- NaRb₃H₄ [Pmmm], under uniaxial strain of -1% in the [010] direction: HSE06@PBE theoretical band-gap energy 3.30 eV
- SiI₃ (disilicon hexaiodide) [C2/m]: SCAN theoretical band-gap energy 3.01 eV
- InGa2AlP4 [Cm], -2% biaxial strain in the (010) plane: HSE06@PBE theoretical band-gap energy 1.98 eV
- MoSe₂ (molybdenum(IV) selenide) [R3m], same cell size and shape as MoS₂: HSE06 theoretical band-gap energy 1.01 eV; vs measured: MoSe2 (R3m): optical gap = 1.54 eV (nanostructure, 1 layer, photoluminescence)
- LaSc₂RuO₆ [R3], sheared by +6.75% between the [0001] and [1-100] axes: PBEsol theoretical band-gap energy 0.00 eV
- AgCuAl [C2/m], +1.5% biaxial strain in the (001) plane: PBEsol theoretical band-gap energy 0.00 eV
- Pb₂ZrSnO₆ [Fm-3m]: HSE06@PBE theoretical band-gap energy 3.67 eV
- InBi (indium monobismuthide) [Immm], under uniaxial strain of +1% in the [100] direction: PBE theoretical band-gap energy 0.00 eV
- PbSnO₂ [Pma2], +2% (001) biaxial strain, out-of-plane dimension fixed: LDA (remark: doubtful: the k-points may have missed a band edge, or a crossing of bands) theoretical band-gap energy 1.38 eV
- sinoite (disilicon dinitride oxide): HSE06 theoretical band-gap energy 6.39 eV
- HfGeSi₂O₈ [P3m1]: HSE06 theoretical band-gap energy 5.85 eV
- Ba₂CuO₂Cl [R-3m], +2% (0001) biaxial strain, out-of-plane dimension fixed: PBEsol theoretical band-gap energy 2.25 eV
- NaCl-type barium monoselenide, under uniaxial strain of +1.2% in the [111] direction: PBEsol theoretical band-gap energy 1.83 eV; vs measured: unstrained BaSe (Fm-3m): band gap = 3.7 eV
- fluorite titania: GFN1-xTB (tight binding) theoretical band-gap energy 0.44 eV; vs measured: TiO2 (phase not stated): band gap = 3.0 eV (298 K)
- PbSnS₂ [Pmc2₁]: HSE06@PBE theoretical band-gap energy 1.21 eV; vs measured: PbSnS2 (Pnma): optical gap = 1.05 eV
- Pb₃HfZr₂S₉ [P3m1]: r²SCAN+rVV10 theoretical band-gap energy 1.04 eV